r²SCAN run on monoclinic hafnium oxide (P21/c), Al–Al complex (Al_Hf–Al_Hf) finished: E_rel (lowest found at r = 4.54 Å, q = -2, zero at the nearest pair) = 0.03 eV
r²SCAN run on monoclinic ZnNbO3F (C2/m), (100) surface plane, O termination above Zn finished: shift of the outer O atoms toward the vacuum, relative to the slab midplane = -0.03 Å
r2SCAN+rVV10 run on GaSb0.489P0.511 (F-43m), randomly substituted solid solution finished: mean nearest-neighbor Ga–Sb bond distance = 2.60 Å, mean nearest-neighbor Ga–P bond distance = 2.40 Å
HSE run on MoO3 (Pna21), (110) surface, ending in 2 O over Mo2O3, from the bulk band edges finished: ionization energy = 8.80 eV; vs observed: MoO3 (Pnma): ionisation energy = 9.5 eV
HSE run on monoclinic BaSc2Si3O10 (P21/m), substitutional K on the Ba site (K_Ba) (remark: further charges may be stable) finished: ε(-/0) − Ev = 0.70 eV, Ec − ε(-/0) = 6.14 eV
r2SCAN with HSE06 band edges run on orthorhombic Er2HfS5 (Pnma), substitutional Co on the Hf site (Co_Hf) finished: zero-phonon energy for electron capture at a centre of charge 0 = 1.25 eV, relaxation energy E_rel (electron capture, initial charge 0) = 0.36 eV, mean phonon energy of the q → q − 1 electron-capture transition with q = 0 = 24 meV, lower bound to the Huang-Rhys S factor for electron capture at a centre in charge state 0 = 14.6, classical ΔEb for nonradiative electron capture at charge 0 = 0.55 eV, luminescence band maximum for radiative capture of an electron by the defect with charge 0 = 0.89 eV
r2SCAN+rVV10 with HSE06 band edges run on monoclinic BiIn3S4 (Cc), Bi-on-In antisite (Bi_In), lattice site 4a (0.03 0.39 0.78), growth environment most favourable for its incorporation (remark: further charges may be stable; From another starting structure this defect rearranged the whole cell, so a lower form exists, its energies are upper limits, and its levels may be wrong) finished: formation energy at the VBM for charge state +2 = -0.92 eV, formation energy at the VBM for charge state +1 = -0.08 eV, formation energy at the VBM for charge state 0 = 0.65 eV
HSE run on alpha-alumina, La–Ge complex (La_Al–Ge_Al) (remark: some electrons of Ge_Al–La_Al(-3) may be the host's own) finished: ε(3-/-) − Ev = 7.46 eV, Ec − ε(3-/-) = 0.65 eV
r²SCAN run on cubic BaHg (Pm-3m), (100) surface plane, half a layer of Hg termination above Ba finished: workfunction = 3.25 eV
r²SCAN run on pyroxene-type BiGaO3, neutral O vacancy defect (Vac_O), 8f site at (0.1, 0.23, 0.95), O-rich conditions finished: formation energy before relaxation = 4.49 eV, change in total magnetic moment = 0.0 μ_B
r2SCAN+rVV10 with HSE06 band edges run on CdZnSe2 (I-42d), interstitial Se, in the growth that favours it most finished: formation energy at the VBM for charge state +2 = 1.34 eV, formation energy at the VBM for charge state +1 = 1.49 eV, formation energy at the VBM for charge state 0 = 1.86 eV
r2SCAN with HSE06 band edges run on ZrO2 (Pca21), Ge on Zr's site finished: number of unpaired spins in charge state +2 = 0.00, number of unpaired spins in charge state +1 = 1, number of unpaired spins in charge state 0 = 0.00, number of unpaired spins in charge state -2 = 0.00
r2SCAN+U run on orthorhombic YMnAlO5 (Pbam), (101) surface plane, half a layer of O termination above half a layer of Al, half a layer of Al, YO4, half a layer of O and 2 Mn finished: shift of the outer O atoms toward the vacuum, relative to the slab midplane = -0.12 Å
HSE run on marcasite lithium superoxide, (101) surface plane, O termination above Li, from the bulk band edges finished: conduction band minimum below the vacuum level = 3.84 eV
r2SCAN+U run on tetragonal MgV2O4 (I41/a), (110) surface plane, half a layer of Mg termination above V2O4, pattern: 2 of 2 that end so finished: energy of occupied surface states above the valence band maximum = 0.30 eV, mean in-plane tensile surface stress = 0.9 N/m
r²SCAN run on tetragonal Y5Ga3 (P4/ncc), (100) surface plane, Y termination above Y and Ga finished: mean in-plane tensile surface stress = 0.7 N/m
r²SCAN run on tetragonal CaAu2O4 (I41/a) finished: V/N = 13.0 Å3/atom; vs observed: volume = 12.86 Å³/atom (diffraction)
r2SCAN with HSE06 band edges run on orthorhombic YMoB4 (Pbam), Y vacancy defect (Vac_Y), growth conditions most conducive to defect formation (remark: further charges may be stable) finished: formation energy at the VBM for charge state -2 = 4.92 eV, formation energy at the VBM for charge state -3 = 5.41 eV
HSE run on trigonal CuScS2 (P3m1), substitutional Mg on the Cu site (Mg_Cu) finished: ε(0/+) − Ev = 1.86 eV, Ec − ε(0/+) = 0.04 eV
r²SCAN run on cubic NbN (niobium nitride) (Fm-3m), dilute limit of Se doping (remark: it replaces N; with a chemical potential of -1.78 eV for the replaced atom) finished: heat of solution with respect to the pure elemental solute = 1.92 eV
r2SCAN+U+rVV10 run on rhombohedral Ag2HgMnCl6 (R3) finished: bulk interlayer spacing = 5.67 Å, minimum interatomic separation between neighbouring layers = 3.20 Å
r²SCAN run on Ba3Zn5In2O11 (F-43m), (110) surface, ending in ZnO2 (out of Zn3InO6) over 2 Ba, O, Zn2InO4 (out of Zn3InO6) and Ba2Zn4In2O8, from the bulk band edges finished: conduction band minimum below the vacuum level = 3.06 eV
r2SCAN with HSE06 band edges run on ZB gallium arsenide, interstitial Au (Au_i), growth conditions most conducive to defect formation finished: formation energy at the VBM for charge state +3 = 2.67 eV, formation energy at the VBM for charge state +2 = 2.25 eV, formation energy at the VBM for charge state +1 = 1.87 eV, formation energy at the VBM for charge state 0 = 3.21 eV
r2SCAN+U run on SrCo2(PO4)2 (P-1), neutral O vacancy, site 2i at 0.07 0.23 0.48, O-rich finished: change in total magnetic moment = 0.0 μ_B
r2SCAN with HSE06 band edges run on tetragonal CuMg2InS4 (I-42m), substitutional F on the S site (F_S), growth conditions most conducive to defect formation finished: formation energy with the Fermi level at midgap = 1.45 eV
r2SCAN+rVV10 run on Ta2Se (P4/nmm), (001) surface, ending in Se over Ta finished: shift of the outer Se atoms toward the vacuum, relative to the slab midplane = 0.03 Å
r2SCAN+rVV10 run on monoclinic C6H4BrHgNO2 (C2/c) finished: monolayer thickness between outermost atomic centers = 10.73 Å, bulk interlayer spacing = 7.27 Å, minimum interatomic separation between neighbouring layers = 2.79 Å
r2SCAN+rVV10 with HSE06 band edges run on 2H-MoS2 (P63/mmc), V on Mo's site, in the growth that favours it most finished: formation energy at the VBM for charge state 0 = 0.39 eV, formation energy at the VBM for charge state -1 = 0.48 eV
r2SCAN+rVV10 run on monoclinic HfSnF6 (P2/c) finished: monolayer ionization energy = 7.12 eV, monolayer electron affinity χ = 1.69 eV, monolayer thickness between outermost atomic centers = 4.49 Å, bulk interlayer spacing = 5.13 Å, minimum interatomic separation between neighbouring layers = 2.81 Å
HSE run on tetragonal KNaPrNbO5 (P4/nmm), (001) surface plane, half a layer of K termination above O, from the bulk band edges (remark: 4f levels left out) finished: conduction band minimum below the vacuum level = 0.33 eV
r2SCAN+rVV10 run on orthorhombic TaPdSe5 (Cmcm) finished: bulk interlayer spacing = 6.36 Å, minimum interatomic separation between neighbouring layers = 3.78 Å
r²SCAN run on monoclinic Bi7O5F11 (C2), neutral Bi vacancy defect (Vac_Bi), 2a site (0, 0, 0), Bi-rich conditions finished: ΔEf = 6.04 eV